First-principles data

chromium monosilicide (P4/nmm, no. 129), (101) surface plane, 10.3 Å film by LDA -> density of states within about 0.2 eV of the Fermi energy 0.484 states/eV per atom
hexagonal YH3O3 (P63/m, no. 176), (10-10) surface plane, 10.8 Å film by N12-SX -> calculated minimum direct band gap 5.388 eV
WRhPt14 (P4/mmm, no. 123) by PBEsol -> density of states within about 0.4 eV of the Fermi energy 1.199 states/eV per atom
MgHg2Zn2Te5 (R3m, no. 160), (11-20) surface plane, 8.9 Å film by HISS -> calculated band-gap energy 2.30 eV
YAu (Cmcm, no. 63) by PET-OMat-S (machine-learned potential) -> cell volume per atom 24.0 Å^3/atom [experimental value: YAu (Pm-3m): volume 22.54 Å³/atom (diffraction)]
ZrTi4Ir (C2/m, no. 12), (100) surface plane, 16.1 Å film by BEEF-vdW -> WF 3.64 eV
Ta2WC3 (I4/mmm), (001) surface, 13.2 Å film by r2SCAN -> surface energy γ 1.35 J/m2
TiNb2Mo5 (I4/mmm) by r2SCAN -> cell length a 6.369 Å, unit cell dimension c 6.364 Å
V8Ir (I4/mmm, no. 139), (100) surface plane, 17.8 Å film by r2SCAN -> WF 3.95 eV
IrPt3 (P4/nmm, no. 129), (100) surface plane, 6.9 Å film by r2SCAN -> density of states within about 0.2 eV of the Fermi energy 1.501 states/eV per atom
RaSrBr4 (R-3m, no. 166), neutral Sr_i center, 24-atom cell by DD-RSH-CAM -> calculated largest eigenvalue gap in the neighborhood of the Fermi level 5.208 eV, total spin magnetic moment of the cell 2 μ_B, largest local magnetic moment (spin contribution) 0.171 μ_B
In2MnNiO6 (P21/c, no. 14), (010) surface plane, 10.6 Å film by r²SCAN+rVV10 -> largest local magnetic moment (spin contribution) 2.756 μ_B